DFT results

1. B11 TiAu (P4/nmm, #129), (100)-oriented surface, 6.6 Å slab: DFT (r2SCAN) average nearest-neighbor distance 2.646 angstrom, film thickness t from the outermost nuclear positions 5.013 angstrom, separation of the closest pair of atoms 2.638 angstrom
2. trigonal NbTi₂Si₂C₅ (P3m1, #156), B substituting for C (next to 3 Si and 1 Ti), 1 in every 15 substituted: DFT (PBEsol) DOS within ~0.4 eV of EF 0.271 states/eV per atom
3. K2MgZrSe3S (Pm): DFT (PBEsol) formation energy per atom -1.37 eV atom⁻¹
4. orthorhombic RhNi₃ (Pmmn, #59): PET-OMat-S (machine-learned potential) (remark: without LO-TO splitting) highest-frequency Γ mode without LO–TO splitting 270 cm-1
5. La2Ni4InGa3 (P-4m2), neutral Ga-on-La antisite, 30-atom cell, from the pure elements: PET-OMat-S (machine-learned potential) energy of formation 2.69 eV
6. B20 RuGe (P2₁3, #198), Sn substituting for Ge, 1 in every 16 substituted: DFT (r2SCAN) calculated E_gap (HOMO-LUMO) 0.130 eV
7. monoclinic Cd₆Te₅Se (Cm, #8): DFT (PBEsol) average volume per atom 33.2 Å^3/atom
8. tetragonal Cu₆NbWTe₈ (P-4m2, #115): HSE12s DOS within ~0.4 eV of EF 0.420 states/eV per atom
9. orthorhombic MgNiSn₂ (Cmmm, #65), (100)-oriented surface, 9.2 Å slab: HSE12s (remark: doubtful: it includes the strain energy of another functional's geometry) E_surf 0.82 J/m^2
10. orthorhombic BeSiN₂ (Pna2₁, #33): hybrid DFT (HSE06) calculated largest gap near EF 6.501 eV, calculated E_gap (HOMO-LUMO) 6.501 eV
11. monoclinic ordered Sc₂S₂.₅Se₀.₅ (C2/m, #12), (010)-oriented surface, 5.5 Å slab: DFT (PBEsol) E_surf 0.89 J/m^2
12. orthorhombic NaCu₃ZrSe₂S₂ (Cmm2, #35): hybrid DFT (HSE06) calculated energy band gap 2.53 eV
13. rhombohedral LaAlS₃ (R-3c, #167): WC formation energy per atom -1.71 eV atom⁻¹
14. orthorhombic HgSe (Pmmn, #59), (100)-oriented surface, 8.7 Å slab: hybrid DFT (HSE06) (remark: doubtful: it includes the strain energy of another functional's geometry) E_surf 0.14 J/m^2
15. orthorhombic BaIn₂Te₄ (Cccm, #66): optB86b-vdW calculated largest gap near EF 0.964 eV, calculated E_gap (HOMO-LUMO) 0.964 eV
16. monoclinic Bi₂Se₃ (Cm, #8): optB86b-vdW average volume per atom 29.2 Å^3/atom; vs measured: Bi2Se3 (R-3m): volume = 28.38 Å³/atom (diffraction)
17. monoclinic Ag₇Al (C2/m, #12): DFT (r2SCAN) a-axis length 5.791 angstrom, cell length b 5.791 angstrom, unit-cell edge length c 8.595 angstrom
18. wolframite-type ScTaO₄, Ir substituting for Ta, with 25% iridium: hybrid DFT (HSE06) a-axis length 4.777 angstrom, cell length b 5.663 angstrom, unit-cell edge length c 5.119 angstrom, mean dopant–neighbour distance over the 6 closest atoms 1.962 angstrom, per-atom volume change ΔV/V0 -0.723 %
19. tetragonal Pt₄ZnAl₃ (I4/mmm, #139): sX-LDA DOS within ~0.2 eV of EF 0.374 states/eV per atom
20. SrSn2Ge2 (P-3m1): PET-MAD-S 1.6 (machine-learned potential) shear modulus (VRH average) 11.70 GPa, polycrystalline Young's modulus (Hill) 32.09 GPa, C11 59.43 GPa, C12 54.47 GPa, C13 19.61 GPa, C33 69.84 GPa
21. GeS (P63mc), sheet, 1 layer: HISS (remark: doubtful) ionization potential 7.51 eV; vs measured: GeS (orthorhombic layered, Pnma): ionisation energy = 5.74 eV (XPS)
22. Zr2Te3Se (Cm): vdW-DF3-opt2 average volume per atom 25.2 Å^3/atom
23. orthorhombic ordered AlAs₀.₆Sb₀.₄ (Imm2, #44): PET-MAD-S 1.6 (machine-learned potential) shear modulus (VRH average) 34.58 GPa, polycrystalline Young's modulus (Hill) 86.93 GPa, Poisson's ratio (Voigt–Reuss–Hill average) 0.257, theoretical Vickers hardness (Hv, empirical model) 5.221 GPa, longitudinal sound velocity vl (polycrystalline) 5.180 km/s, vt (polycrystal) 2.962 km/s
24. tetragonal Ca₂MgSi₂O₇ (P-42₁m, #113), Cu substituting for Mg, 1 in every 4 substituted: PBEsol+D3(BJ) (remark: doubtful: it includes the strain energy of another functional's geometry) substitutional energy 5.54 eV
25. tetragonal Cd₂Hg₂ZnTe₅ (I-4m2, #119), As substituting for Te (next to 4 Hg), with 4% arsenic: hybrid DFT (HSE06) calculated largest gap near EF 0.740 eV, calculated E_gap (HOMO-LUMO) 0.000 eV
26. trigonal CaMg₂PAs (P3m1, #156): DFT (r2SCAN) a-axis length 4.285 angstrom, unit-cell edge length c 7.037 angstrom
27. trirutile-type NiTa₂O₆, Ca substituting for Ta, 1 in every 8 substituted: hybrid DFT (HSE06) M_tot per cell 5 μ_B, largest atomic spin magnetic moment 1.551 μ_B
28. monoclinic PtCu₅ (C2/m, #12): DFT-LDA (remark: doubtful: it includes the strain energy of another functional's geometry) formation energy per atom -0.03 eV atom⁻¹
29. rhombohedral LuY₂Fe₆Co₃ (R-3m, #166): DFT (PBEsol) magnetic moment 1.27 Bohr magnetons per atom
30. ScZr2Fe, (001) film, about 8 Å thick (on the ordered crystal's own axes): DFT (PBEsol) DOS within ~0.2 eV of EF 1.409 states/eV per atom
31. orthorhombic BaNCOI (Pnma, #62), As substituting for C, 1 in every 8 substituted: DFT (r2SCAN) calculated largest gap near EF 1.670 eV, calculated E_gap (HOMO-LUMO) 0.857 eV
32. WAl3 (Pmm2), neutral Al vacancy (site 3 of 3), 32-atom cell: optB86b-vdW DOS within ~0.4 eV of EF 0.368 states/eV per atom